Ta3Ni4 in I4/mmm, -2% uniaxial strain along [100] by r2SCAN meta-GGA → volume 13.6 Å³ per atom
Cu3Au-type Ni3Sn by optB88-vdW → volume 13.0 Å³ per atom; vs experimental value: volume 13.03 Å³/atom (diffraction)
Li14P2N6O3 in P-3, -1.2% biaxial strain in the (0001) plane by PET-OMat-S (machine-learned potential) → volume 8.8 Å³ per atom
VMoPt8 in P4/m, tetragonal by HSE06 hybrid DFT → volume 14.8 Å³ per atom
antimony trifluoride in Ama2, orthorhombic by MACE-MPA-0+D3(BJ) (machine-learned potential) → volume 16.9 Å³ per atom; vs experimental value: volume 16.76 Å³/atom (diffraction)
LaAlTeSe in Pm, -0.75% uniaxial strain along [010] by HSE06 hybrid DFT → volume 27.0 Å³ per atom
L12 PdCu3, ε_[111] = -3%, uniaxial by PET-OMat-S (machine-learned potential) → volume 12.6 Å³ per atom; vs experimental value: unstrained PdCu3 (Pm-3m): volume 12.56 Å³/atom (diffraction)
HfRhIn5 in P4/mmm, tetragonal, external pressure of 1 GPa by MACE-MPA-0 (machine-learned potential) → volume 21.8 Å³ per atom
Co2PtGeSi2 in P4/mmm, tetragonal by DFT (PBEsol) → volume 12.3 Å³ per atom
Be2BO3H in R-3c, rhombohedral, -1.5% biaxial strain parallel to (0001) by r2SCAN meta-GGA → volume 9.4 Å³ per atom
CaCu2SiSe3Te in Ama2 by PET-MAD-S 1.6 (machine-learned potential) → volume 24.3 Å³ per atom
Li3CuF6 in R3, rhombohedral by SevenNet-0 (machine-learned potential) → volume 10.1 Å³ per atom
CuAl3P2Se2 in P-4m2, tetragonal by HSE06 hybrid DFT → volume 21.2 Å³ per atom
Sr2CaRuO6 in I4/m by r2SCAN meta-GGA → volume 13.5 Å³ per atom
Sc3CuPt in P2/m, monoclinic by DFT (PBEsol) → volume 19.5 Å³ per atom
TaIr5 in C2/m, monoclinic by r2SCAN+rVV10 → volume 14.6 Å³ per atom
Cd5Zn2S6Se in R3m, rhombohedral by DFT (PBEsol) → volume 23.6 Å³ per atom
Mn5B2 in C2/c by r2SCAN meta-GGA (remark: doubtful) → volume 11.2 Å³ per atom
B4BiAsSb2 in Amm2, orthorhombic, +0.8% biaxial strain parallel to (001) by DFT (PBEsol) → volume 17.4 Å³ per atom
uranium nitride bromide in P4/nmm, tetragonal by vdW-DF2 → volume 23.3 Å³ per atom; vs experimental value: volume 20.61 Å³/atom (diffraction)
La2Cu2AlInGa4 in Pmm2, orthorhombic, -0.75% biaxial strain parallel to (100) by r2SCAN meta-GGA → volume 19.7 Å³ per atom
ScGaN2 in P3m1, trigonal, external pressure of 3 GPa by r2SCAN meta-GGA → volume 12.7 Å³ per atom
Ta2Nb4As3Bi3 in Cm, monoclinic by PET-OMat-S (machine-learned potential) → volume 20.6 Å³ per atom
Rb2MgBr2Cl2 in I4/mmm, tetragonal by DFT (PBEsol) → volume 30.1 Å³ per atom